First-principles data

## Mn4FeGa (C2/m, #12)
DFT-PBEsol results
remark: doubtful
magnetization M: 0.46 Bohr magnetons per atom

## TiOs2Sn (Fm-3m, #225)
PET-MAD-S 1.6 (machine-learned potential) results
frequency of the lowest Γ-point optical mode (negative values denote imaginary frequencies): 181.7 cm^-1

## BaLaHf2O6 (P4/mmm, #123)
DFT-PBEsol results
atomic volume: 14.1 A^3/atom

## Sc3ZnC (P63/m)
DFT (LDA) results
remark: doubtful: it includes the strain energy of another functional's geometry
ΔEf: -0.37 eV atom⁻¹

## Ge7Sn3 (Imm2, #44)
DFT-r2SCAN results
ΔEf: 0.05 eV atom⁻¹

## CaNbP (P4/nmm, #129)
DFT-HSE06 results
remark: doubtful: it includes the strain energy of another functional's geometry
ΔEf: -0.89 eV atom⁻¹

## MgPb2I6 (C2/m, #12), -1.5% [010] uniaxial strain
HSE06+D3(BJ) results
atomic volume: 37.8 A^3/atom

## Hf2SnS2Se4 (P3m1, #156)
PET-OMAD-S+D3(BJ) (machine-learned potential) results
remark: without LO-TO splitting
highest optical phonon frequency at Γ: 329 cm^-1

## Ba4CaSe5 (R-3m), +1.12% shear strain between [0001] and [1-100]
TM results
calculated energy band gap: 1.83 eV

## BaS3 (P-421m, #113), lattice fixed to that of BaSe3
HISS results
calculated energy band gap: 2.85 eV
experiment: BaS3 (P-421m): optical gap = 2.6 eV (give or take 0.1, at room temperature, from a Tauc plot of transmittance, on a polycrystalline film)

## SnGeO4 (Pmmm, #47), uniaxially strained by +4.5% along [100], zero transverse strain
DFT-PBEsol results
frequency of the lowest Γ-point optical mode (negative values denote imaginary frequencies): 89.87 cm^-1

## Ga2BiSbS4 (P2)
DFT-PBEsol results
atomic volume: 21.8 A^3/atom

## F (I4/m, #87), at a pressure of 2 GPa
PET-OMat-S+D3(BJ) (machine-learned potential) results
remark: without LO-TO splitting
highest optical phonon frequency at Γ: 963 cm^-1

## SrCa2NSb (P4/mmm)
DFT-HSE06 results
frequency of the lowest Γ-point optical mode (negative values denote imaginary frequencies): 77.97 cm^-1

## PdO2 (P63mc)
r²SCAN+D3(BJ) results
remark: without LO-TO splitting
highest optical phonon frequency at Γ: 612 cm^-1

## ScAuAg (I4mm, #107), -2% [110] uniaxial strain
WC results
N(E) within ~0.2 eV of EF: 0.371 states/eV per atom
avg. Fermi velocity vF: 5.422 10⁵ m/s

## AuCu4Ag (F-43m, #216), lattice fixed to that of AuCu4In
DFT-HSE06 results
calculated energy band gap: 0.00 eV

## TiRhSi (Pnma, #62)
DFT-PBEsol results
atomic volume: 14.1 A^3/atom

## CsKPdCl4 (Pmmm), +3% biaxial strain in the (001) plane, other dimensions held
DFT-PBEsol results
static dielectric constant κ: 6.0

## Ge2Bi2O5 (P-3m1, #164)
rVV10 results
atomic volume: 15.8 A^3/atom

## YInGe2O7 (C2), +1% biaxial strain in the (001) plane
DFT-HSE06 results
calculated lowest direct bandgap: 4.671 eV

## zircon-type LuVO4, +1.6% equibiaxial strain in (001)
DFT-HSE06 results
calculated lowest direct bandgap: 4.618 eV
E(ε) − E(0): 5.011 meV per atom
avg. in-plane stress (+ = tension): 3.773 GPa
experiment: unstrained LuVO4 (I41/amd): band gap = 3.76 eV (optical absorption)

## BaAs2 (P21/m, #11)
PET-OMat-S (machine-learned potential) results
ΔEf: -0.77 eV atom⁻¹

## Ti4WRu3 (I4/mmm, #139)
HSEsol results
calculated energy band gap: 0.00 eV